Computed values

When a sheet of GaGeSbTe₄ (two layers, parallel, Te over Sb) is calculated with rVV10 (remark: doubtful), the work function φ is 5.0 eV. We ran PBE on YTaO4 [P21] and found that its volumetric mass density is 7.620 g/cm³, its average nearest-neighbor distance is 2.047 angstrom, its lattice constant a is 5.196 angstrom, its b-axis length is 5.219 angstrom, its c-axis length is 5.418 angstrom and its conventional-cell β is 97.93 °. Experiment gives YTaO4 (phase not stated) a density of 7.5 g/cm³ (Nb-activated phosphor). When orthorhombic Co₃Ni [Imm2, No. 44] is calculated with LDA, the density of states within about 0.4 eV of the Fermi energy is 1.048 states/eV per atom, the DOS spin polarization near EF is -52.45 % and the highest spin magnetic moment among all atomic sites is 1.600 μB. We ran RPBE on hexagonal Br₃CsV [P6₃/mmc, No. 194] (remark: not the ground state) and found that its highest spin magnetic moment among all atomic sites is 2.908 μB. Measurements on it find an ordered moment of 1.87 μB (for V, neutron diffraction). We ran r2SCAN on orthorhombic CuGe₂Ni₂ [Pmma, No. 51] and found that its density of states within about 0.4 eV of the Fermi energy is 0.422 states/eV per atom. When rhombohedral O₆PbRuSnZr [R3m, No. 160] (2 + 2 superlattice) is calculated with PBE (remark: doubtful), the DOS spin polarization near EF is -66.89 %. We ran r2SCAN on a sheet of PtSe₂ (two layers, turned 180°, Se over a deeper Se) and found that its calculated direct band gap is 1.226 eV. When orthorhombic GeO₈SiSn₂ [Cmmm, No. 65] is calculated with MACE-MPA-0 (machine-learned potential), the average volume per atom is 11 Å3/atom. We ran PBE on hexagonal MoSe₄W [P-6m2, No. 187] (remark: doubtful: it includes the strain energy of another functional's geometry) and found that its ΔHf is -0.6 eV per atom. We ran PBEsol+D3 on a sheet of InTe (two layers, parallel, Te over Te) and found that its valence band maximum below the vacuum level is 5.2 eV. We ran LDA on AgNi2Sn [Pmm2] and found that its density of states within about 0.4 eV of the Fermi energy is 0.644 states/eV per atom. We ran r2SCAN on monoclinic Mg₂S₃SeZn₂ [Cm, No. 8] (2 + 2 superlattice) and found that its mean nearest-neighbour (NN) distance of zinc for a coordination number of 4 is 2.389 angstrom and its mean nearest-neighbour (NN) distance of magnesium for a coordination number of 4 is 2.456 angstrom.